Simulation summary

With DFT (r2SCAN), we obtain for Pb substituting for Li in LiAg3Br4 in I-42m (1 in 4) a calculated width of the largest electronic gap close to EF of 2.180 eV and a calculated occupied-unoccupied gap of 0.000 eV.
Calculations on Hf_Nb in CsNbCl₆ in R-3m (1 in 4) with DFT (r2SCAN) yield a calculated width of the largest electronic gap close to EF of 2.281 eV and a calculated occupied-unoccupied gap of 0.000 eV.
Calculations on Na₂Mn₃Cl₈ in R-3m with DFT (r2SCAN) yield a calculated width of the largest electronic gap close to EF of 3.059 eV and a calculated occupied-unoccupied gap of 3.059 eV.
Calculations on a neutral Te vacancy (site 5 of 5) in a sheet of Sb4STe5 (20-atom cell) with hybrid DFT (HSE06) yield a calculated width of the largest electronic gap close to EF of 0.431 eV and a calculated occupied-unoccupied gap of 0.431 eV.
Calculations on neutral V_Na (3-fold site) in Na₃MgHP₂O₈ in P-1 (45-atom cell) with r2SCAN+D3(BJ) yield a calculated width of the largest electronic gap close to EF of 5.783 eV and a calculated occupied-unoccupied gap of 0.000 eV.
Calculations on Cs₂SbSnH in P-1 with hybrid DFT (HSE06) yield a calculated width of the largest electronic gap close to EF of 0.887 eV and a calculated occupied-unoccupied gap of 0.887 eV.
Calculations on Ga substituting for Pb in TiPdPb in F-43m (1 in 8) with OFR2 (remark: doubtful) yield a calculated width of the largest electronic gap close to EF of 0.387 eV.
In the lab, undoped ZrS3 (ZrSe3 type, P21/m) shows an optical gap of 2.2 eV (optical absorption). With hybrid DFT (HSE06), we obtain for Zn_Zr in ZrS₃ in P2₁/m (1 in 8) a calculated width of the largest electronic gap close to EF of 1.148 eV and a calculated occupied-unoccupied gap of 1.148 eV.
Calculations on neutral Teᵢ in ordered ZnS₀.₁₂₅Se₀.₁₂₅Te₀.₇₅ in Pmm2 (32-atom cell) with hybrid DFT (HSE06) yield a calculated width of the largest electronic gap close to EF of 2.177 eV and a calculated occupied-unoccupied gap of 2.177 eV.
Calculations on neutral Hᵢ in TlMnAlF₆ in P312 (27-atom cell) with MS1 yield a calculated width of the largest electronic gap close to EF of 1.620 eV and a calculated occupied-unoccupied gap of 1.296 eV.
With hybrid DFT (HSE06), we obtain for neutral V_Se (site 2 of 3) in Pb₇Se₆Te in P-1 (28-atom cell) a calculated width of the largest electronic gap close to EF of 0.600 eV and a calculated occupied-unoccupied gap of 0.600 eV.
Measurements on undoped GaSe (P63/mmc) find a band gap of 2.0 eV. Calculations on B substituting for Se in beta-GaSe in P63/mmc (1 in 16) with rVV10 yield a calculated width of the largest electronic gap close to EF of 0.462 eV and a calculated occupied-unoccupied gap of 0.000 eV.
With PBEsol+SOC, we obtain for neutral Fᵢ in rhombohedral UCaO₄ (24-atom cell) (remark: doubtful: the moment doesn't fit the electron count, so bands are partly filled on this k-mesh) a calculated width of the largest electronic gap close to EF of 1.786 eV and a calculated occupied-unoccupied gap of 0.000 eV.
Calculations on Cd substituting for Hg in CsNaHgS2 in Cmme (1 in 6) with hybrid DFT (HSE06) yield a calculated width of the largest electronic gap close to EF of 3.418 eV and a calculated occupied-unoccupied gap of 3.418 eV.
With HSE06+D3(BJ), we obtain for Te_S (site 2 of 4) in ordered Hf₀.₅Ti₀.₅SSe in P3m1 (1 in 12) a calculated width of the largest electronic gap close to EF of 0.498 eV and a calculated occupied-unoccupied gap of 0.498 eV.
With HSE06+SOC, we obtain for Cs₂LiYI₆ in Fm-3m a calculated width of the largest electronic gap close to EF of 3.818 eV and a calculated occupied-unoccupied gap of 3.818 eV.